DFT results

compound; symmetry; case; method; result; measured
sodium tantalate; R3̄c, No. 167; -; B3LYP; calculated band gap 4.45 eV; NaTaO3 (perovskite, Pnma): band gap 4.0 eV (powder, diffuse reflectance)
TaGe; Pnma; spin-orbit: if heavy; the Boltzmann equation for a metal (r²SCAN, scaled by Ziman's formula, with PBEsol's spin-orbit correction); phonon-limited resistivity at 77 K by Ziman's formula in r2SCAN, with any correction for spin-orbit coupling 30.55 μΩ cm; -
zinc tungstate; P2/c, No. 13; temperature: 900, bands: hse06, doping: 19; Boltzmann transport at a constant relaxation time (r²SCAN's bands fitted to HSE06's, with spin-orbit coupling); "Seebeck coefficient with 10¹⁹ electrons per cm³ at 900 K from the bands alone -517 μV/K; conductivity mass with 10¹⁹ electrons per cm³ at 900 K 2.20 mₑ; complexity factor with 10¹⁹ electrons per cm³ at 900 K 0.8; peak power factor with electrons at 900 K for 10 fs 22.4 μW/(cm K²); peak power factor with electrons at 900 K for 10 fs along the best axis 25.5 μW/(cm K²); ratio of the best axis's peak power factor with electrons at 900 K to the worst axis's at that doping 1.4"; -
Li₂Sr₃Nb₄O₁₃; I4/mmm, No. 139; -; r²SCAN; bulk modulus 133 GPa; -
HgGa₂Se₃; Pmma, No. 51; temperature: 300, grain: 20; r²SCAN; "lattice thermal conductivity in its best direction at 300 K by the Boltzmann equation in r2SCAN 1.30 W/(m K); mean lattice thermal conductivity with one isotope of each element at 300 K by the Boltzmann equation in r2SCAN 0.86 W/(m K); share of the heat-carrying phonons' scattering that is by four-phonon collisions at 300 K by the Boltzmann equation in r2SCAN 24.0 %; free path beyond which half of the heat is carried at 300 K by the Boltzmann equation in r2SCAN 4.9 nm; lattice thermal conductivity along a at 300 K by the Boltzmann equation in r2SCAN 0.77 W/(m K); lattice thermal conductivity along b at 300 K by the Boltzmann equation in r2SCAN 1.30 W/(m K)"; -
ordered ZrSe₁.₅S₁.₅; Pm, No. 6; -; HSE06; calculated band gap 1.27 eV; -
Hf₂Ni₂Si₃; C2/m, No. 12; -; r²SCAN; bulk modulus 164 GPa; -
ErFeSi; P4/nmm, No. 129; -; r²SCAN; bulk modulus 101 GPa; -
La2CdSi2; P4/mbm; -; r²SCAN+rVV10; volume 25.0 Å³/atom; -
ordered Mg₀.₅Zn₀.₅Se; Pmn2₁, No. 31; -; HSE06; "calculated least direct gap 2.98 eV; calculated band gap with spin-orbit coupling 2.86 eV"; -
LaYAl4; F-43m; (100) surface; r²SCAN; work function 3.17 eV; -
BiTe₂Se₆; C2/m, No. 12; -; vdW-DF-cx; "density 6.42 g/cm³; energy above competing phases 59 meV/atom; states at Fermi level 0.47 per eV per atom"; -
Sr5MoN5; C2/m; temperature: 300, mass of: Mo, mass: 52.0; Boltzmann equation in r²SCAN+rVV10, with Mo's mass set to 52; "mean lattice thermal conductivity at 300 K by the Boltzmann equation in r2SCAN, with one element's mass changed 2.19 W/(m K); lattice thermal conductivity in its best direction at 300 K by the Boltzmann equation in r2SCAN, with one element's mass changed 2.57 W/(m K); lattice thermal conductivity in its worst direction at 300 K by the Boltzmann equation in r2SCAN, with one element's mass changed 1.48 W/(m K); ratio of the best direction's lattice thermal conductivity to the worst's at 300 K by the Boltzmann equation in r2SCAN, with one element's mass changed 1.74; mean lattice thermal conductivity with one isotope of each element at 300 K by the Boltzmann equation in r2SCAN, with one element's mass changed 2.19 W/(m K); mean width of the phonons, as a share of their frequency, at 300 K by the Boltzmann equation in r2SCAN, with one element's mass changed 3.47 %"; -
hafnium(IV) nitride(101); Pnma, No. 62; -; r²SCAN+rVV10; surface energy 2.17 J/m2; -
CsGaS₂-mC16; -; -; r²SCAN; "shear modulus 8 GPa; Young's modulus 21 GPa"; -
sulvanite-type copper tantalum selenide(100); -; -; r²SCAN; ionization energy 4.69 eV; -
Li₂NiIn; F4̄3m, No. 216; -; r²SCAN+rVV10; formation energy -0.18 eV/atom; -
LiN₂; P6₃/mmc, No. 194; -; rev-vdW-DF2; "density 2.00 g/cm³; energy above competing phases -42 meV/atom; states at Fermi level 0.30 per eV per atom"; -
Na₂Sn₃; Fdd2, No. 43; -; r²SCAN; "density 4.58 g/cm³; energy above competing phases 71 meV/atom; cohesive energy 2.55 eV/atom; states at Fermi level 0.27 per eV per atom"; -
BaCu(SeO3)2; C2/c; -; r²SCAN+U; "free path beyond which half of the heat is carried at 300 K by the Boltzmann equation in r2SCAN+U 6.9 nm; share of the heat-carrying phonons' scattering that is by four-phonon collisions at 300 K by the Boltzmann equation in r2SCAN+U 24.2 %"; -
K3AuTe; Pnma; (121) surface; r²SCAN; ionization energy 3.54 eV; -
Sr₂CrNbO₆; P6₃/mmc, No. 194; -; r²SCAN+U; "largest atomic moment 2.31 μB; magnetisation 0.00 T; lead of parallel spins over the best other order -85 meV per magnetic atom"; -
silicon monosulfide; Pnma, No. 62; spin-restricted; r²SCAN+D4; volume 19.0 Å³/atom; -
ScNb₄C₄(312̄); C2/m, No. 12; -; r²SCAN; work function 3.82 eV; -
Rb₂HgAsBr₆(110); Fm3̄m, No. 225; -; r²SCAN+rVV10; surface energy 0.17 J/m2; -
Co₇Ge₃; C2/m, No. 12; -; r²SCAN; "largest atomic moment 1.95 μB; magnetisation 1.01 T; size of the spin polarisation at Fermi level 34 %; lead of parallel spins over the best other order 39 meV per magnetic atom"; -
Sr4Bi2O; I4mm; -; r²SCAN+rVV10; "density 5.95 g/cm³; energy above competing phases -72 meV/atom; cohesive energy 3.97 eV/atom"; -
ZnGaAsS; R3m, No. 160; -; r²SCAN with the gap of HSE06, with independent particles; "film's extinction coefficient k at 365 nm 0.76; film's refractive index n at 365 nm 3.31"; -
BiSc₂O₂; I4/mmm, No. 139; -; r²SCAN+rVV10; net magnetic moment 0.00 μB/atom; -
BiSc3Te2; Immm; -; linear response in r²SCAN; electron-phonon coupling λ in r2SCAN 0.46; -
Tl5Sb10As3S22; P1; -; r²SCAN+rVV10; volume 26.0 Å³/atom; -
chalcopyrite copper gallium sulfide; I4̄2d, No. 122; -; HSE06+D3; volume 18.2 Å³/atom; volume 18.72 Å³/atom (diffraction)